Computed values

Task: estimate the DFT (PBEsol) result for the (101̄0) surface of LaCu₃Ge₂ [P6₃/mmc] (3.5 Å film).
Answer: calculated electronic band gap 0.00 eV

Task: estimate the r2SCAN+rVV10 result for the (010) surface of ZnTiN₂ [Pna2₁] (13.0 Å film).
Answer: calculated electronic band gap 2.09 eV

Q: What does WC give for ordered Cs₀.₇₅Na₀.₂₅Te [Immm] (remark: doubtful: the gap is so narrow that the bands may be crossed or inverted)?
A: The calculated electronic band gap is 0.13 eV.

Q: What does hybrid DFT (HSE06) give for Rb2ZrCl4Br2 [C2/m]?
A: The calculated electronic band gap is 4.55 eV.
Experiment gives Rb2ZrCl4Br2 (alloy, Fm-3m) an optical gap of 3.78 eV (optical band gap).